First-principles data

DFT (LDA) run on Hg3S2Te (P3m1) (remark: without LO-TO splitting) finished: ω_max(Γ) = 278 cm^-1
MACE-MPA-0 (machine-learned potential) run on MnTe (P6_3/mmc), (11-20) in-plane biaxial strain of +3% finished: atomic volume = 25 A^3/atom [experiment: unstrained MnTe (Fm-3m): volume 26.73 Å³/atom (diffraction)]
DFT-PBEsol run on M-type LuTaO4 (C2/c) finished: frequency of the lowest Γ-point optical mode (negative values denote imaginary frequencies) = 102.4 cm^-1
DFT-r2SCAN run on TiSi3O8 (P3m1), (10-10) in-plane biaxial strain of +3% finished: harmonic mean of the directional hole effective masses = 1.444 mₑ, mean biaxial stress (tension positive) = 5.945 GPa
DFT-PBEsol run on Co2AgAl2 (R-3m) (remark: doubtful) finished: net spin moment = 0.5 μ_B/atom
PET-OMAD-S (machine-learned potential) run on ordered HgSe0.5Te0.5 (P3m1), +2.4% uniaxial deformation along [11-20] finished: strain-induced change in total energy = 1.788 meV per atom, uniaxial tensile stress (negative in compression) = 0.748 GPa
EAM (force field) run on Fe6PtNi (P4/mmm), -0.75% uniaxial deformation along [110] (remark: doubtful: it relaxed to a cell whose proportions differ from the given one's by over 8%) finished: strain-induced change in total energy = 0.236 meV per atom, uniaxial tensile stress (negative in compression) = -0.870 GPa
HSE06@PBE run on ordered Ge0.4Si0.6 (C2/m) finished: theoretical electronic band gap = 1.0 eV
PET-MAD-S 1.6 (machine-learned potential) run on Hf3Si3N8 (Pm) finished: frequency of the lowest Γ-point optical mode (negative values denote imaginary frequencies) = 60.49 cm^-1
DFT-PBEsol run on NbTi3Si2Ge2 (Pmmm), +1.5% shear strain between [001] and [010] finished: average nearest-neighbor distance = 2.596 Å, distance from titanium to the closest atom in its first coordination shell = 2.572 Å, maximum first-shell bond length around titanium = 2.982 Å
DFT-PBEsol run on BiSbI6, sheet, strained -0.8% along both in-plane axes finished: strain-induced change in total energy = 0.452 meV per atom, mean in-plane 2D stress (positive = tensile) = -0.130 N/m
MACE-MPA-0+D3(BJ) (machine-learned potential) run on LaSi2NbO8 (I-4m2) finished: atomic volume = 12 A^3/atom
DFT-PBEsol run on cubic GaP finished: atomic volume = 20 A^3/atom [experiment: volume 20.24 Å³/atom (diffraction)]
DFT-PBE run on InBP2 (P-4m2) finished: ΔHf = 0.1 eV/atom
DFT-HSE06 run on TiSi2O6 (C222) finished: theoretical electronic band gap = 5.9 eV
DFT-PBE run on Hg2AsBr (R-3m) finished: crystal density = 8.663 g/cm³, average nearest-neighbor distance = 2.906 Å, unit-cell parameter a = 4.176 Å, c lattice constant = 21.17 Å, ⟨d⟩ from the As site to its 6 NNs = 2.815 Å
PBE+U run on BaCr2Ga2O7 (C2/c) finished: net spin moment = 0.5 μ_B/atom
PET-OMat-S (machine-learned potential) run on inverse Heusler Mn2CoSi (F-43m) finished: isotropic shear modulus μ (Hill approximation) = 115.0 GPa, VRH-averaged elastic modulus E = 291.9 GPa, elastic constant C11 = 314.6 GPa, elastic constant C12 = 159.4 GPa, elastic constant C44 = 149.7 GPa, isotropic Poisson ratio (VRH) = 0.270
DFT-PBEsol run on ordered Mg1.5Zn1.5WN4 (Pm), (001) in-plane biaxial strain of +1.5% finished: atomic volume = 13 A^3/atom
DFT (LDA) run on GeSb2Se4, sheet, uniaxially strained in-plane by -1%, normal to a shortest lattice vector (remark: doubtful) finished: electron affinity χ = 4.7 eV
DFT-PBEsol run on NaMoO3 (R-3c), (0001) in-plane biaxial strain of +0.5% finished: unit-cell parameter a = 5.468 Å, c lattice constant = 13.31 Å, crystal density = 4.825 g/cm³, average nearest-neighbor distance = 2.070 Å, distance from molybdenum to the closest atom in its first coordination shell = 1.933 Å, maximum first-shell bond length around molybdenum = 1.933 Å
MEAM (force field) run on Fe2Co3Ni3 (Pmmm), +1.2% uniaxial deformation along [100] finished: atomic volume = 11 A^3/atom
DFT-r2SCAN run on PbHfO3 (P4mm) finished: ΔHf = -2.8 eV/atom
PBE+D3(BJ) run on 1T-NbS2 (P-3m1) (remark: without LO-TO splitting) finished: ω_max(Γ) = 405 cm^-1 [experiment: NbS2 (3-layer polytype, R3m): highest zone-centre phonon 450 cm⁻¹ (Raman spectroscopy)]
DFT-PBE run on CSiO4 (Cmmm) finished: atomic volume = 8 A^3/atom
DFT-PBE run on CoRh (P4/mmm), under an applied pressure of 6 GPa finished: relative volume change = -2.492 %
DFT-PBE run on ordered Zr0.5Ti0.5Si (Pmn2_1), under biaxial strain of +1% in the (001) plane, other dimensions fixed finished: mean density of states in a window of roughly ±0.2 eV centred on EF = 0.305 states/eV per atom, strain-induced change in total energy = 3.245 meV per atom, mean biaxial stress (tension positive) = 3.291 GPa
SevenNet-l3i5 (machine-learned potential) run on ordered LiTa0.5Nb0.5O3 (R3), (0001) in-plane biaxial strain of -2% finished: atomic volume = 11 A^3/atom
DFT-PBEsol run on SnGe2O6 (C222) finished: ΔHf = -1.5 eV/atom
DFT-r2SCAN run on CuV2S4 (Fd-3m), (110) in-plane biaxial strain of -1% finished: mean density of states in a window of roughly ±0.4 eV centred on EF = 0.567 states/eV per atom, spin polarisation of the electronic states near the Fermi level = 92.23 %, largest local spin magnetic moment μ_spin = 1.554 μ_B
PET-OMat-S (machine-learned potential) run on CsCl-type CoFe finished: atomic volume = 11 A^3/atom [experiment: volume 11.66 Å³/atom (diffraction)]
HSE06@PBE run on CsSnCl2Br perovskite (P4/mmm), (001) in-plane biaxial strain of +1% finished: theoretical smallest valence-to-conduction band gap at the same k-point = 1.216 eV [experiment: unstrained CsSnCl2Br (alloy, Pm-3m): band gap 2.42 eV (diffuse reflectance)]